DFT results

platinum telluride (Pt2Te) (P63/mmc) by DFT (r2SCAN) -> mean atomic volume 20 Å³ per atom
Ga2Al2N3As (P3m1), at 5 gigapascals by MS2 -> mean atomic volume 13 Å³ per atom
TaCo2Al (Fm-3m), -1.5% biaxial strain in the (001) plane by EAM (force field) -> mean atomic volume 14 Å³ per atom
mercury zinc telluride (HgZn3Te4) (R3m) by DFT-PBEsol -> mean atomic volume 29 Å³ per atom
MgBiS2I (C2/m) by r2SCANh -> mean atomic volume 26 Å³ per atom
Y2In2Se5S (Cm), ε_[001] = -1.5%, uniaxial by HSE06+D3(BJ) -> mean atomic volume 27 Å³ per atom
Al4Ga4P3As4Sb (Pm) by DFT (r2SCAN) -> mean atomic volume 23 Å³ per atom
ReMoS3Te (P3m1) by HSE06+D3(BJ) -> mean atomic volume 18 Å³ per atom
Be4Si3CN8 (C2) by DFT (r2SCAN) -> mean atomic volume 8 Å³ per atom
AlB2-type ScB2 (P6/mmm) by TM -> mean atomic volume 10 Å³ per atom; vs expt.: volume 10.08 Å³/atom (diffraction)
barium tin oxide (Ba2Sn3O8) (C2/m), +1.5% (001) biaxial strain by vdW-DF-cx -> mean atomic volume 16 Å³ per atom
In3AlBi4 intermetallic (R3m) by DFT-PBEsol -> mean atomic volume 36 Å³ per atom
Hf2S (dihafnium sulfide) (P63/mmc), -1.2% (10-10) biaxial strain by DFT (r2SCAN) -> mean atomic volume 19 Å³ per atom
Hf2Zr4B3C (C2) by DFT (r2SCAN) -> mean atomic volume 17 Å³ per atom
Hg3S2Se (Cmc21) by DFT-PBEsol -> mean atomic volume 26 Å³ per atom
GeN (Pnnm) by DFT-PBEsol -> mean atomic volume 15 Å³ per atom